At the DFT (r2SCAN) level, ZnTlLiSe2 (space group #12) shows a ΔE_f of -0.88 eV per atom.
According to DFT (PBEsol), PdMnTe4 (space group #12) has a ΔE_f of -0.26 eV per atom.
According to DFT (r2SCAN), PdPtMg4Ge2 (space group #187) has a ΔE_f of -0.52 eV per atom.
At the hybrid DFT (HSE06) level, Au2Ag4In3Sn (space group Amm2) (remark: doubtful: it includes the strain energy of another functional's geometry) shows a ΔE_f of -0.03 eV per atom.
At the hybrid DFT (HSE06) level, PtCo2Mo (space group #119) (remark: doubtful: it includes the strain energy of another functional's geometry) shows a ΔE_f of -0.15 eV per atom.
At the MACE-MPA-0 (machine-learned potential) level, ZrCaAs2O8 (space group #12) shows a ΔE_f of -2.30 eV per atom.
At the MACE-MPA-0 (machine-learned potential) level, Al5Co4Ir (space group #123) shows a ΔE_f of -0.67 eV per atom.
According to DFT-LDA, SnInCu2 (space group #59) (remark: doubtful: it includes the strain energy of another functional's geometry) has a ΔE_f of 0.05 eV per atom.
According to OFR2, Ca3Au9Sn2 (space group C2/m) (remark: doubtful: it includes the strain energy of another functional's geometry) has a ΔE_f of -0.49 eV per atom.
According to PET-OMAD-S (machine-learned potential), Al6AuLa2Ge4 (space group #166) has a ΔE_f of -0.48 eV per atom.
According to DFT-LDA, LuPO4 (space group #88) (remark: doubtful: it includes the strain energy of another functional's geometry) has a ΔE_f of -3.34 eV per atom. In experiments on LuPO4 (I41/amd), the formation enthalpy is -1956 kJ/mol (powder, 298.15 K, oxide-melt solution calorimetry).
At the DFT-LDA level, GaAlMgSe2Te2 (space group #5) shows a ΔE_f of -0.66 eV per atom.
At the r2SCAN+D3(BJ) level, Zr2TaNbSe4Te4 (space group C2/m) shows a ΔE_f of -1.01 eV per atom.
According to PET-OMat-S+D3(BJ) (machine-learned potential), Al3Ga3P2As4 (space group #6) has a ΔE_f of -0.39 eV per atom.
According to PET-OMat-S (machine-learned potential), Ga2AlCu3Te6 (space group #157) has a ΔE_f of -0.25 eV per atom.
At the DFT (PBEsol) level, Rh8MoTa (space group #65) shows a ΔE_f of -0.15 eV per atom.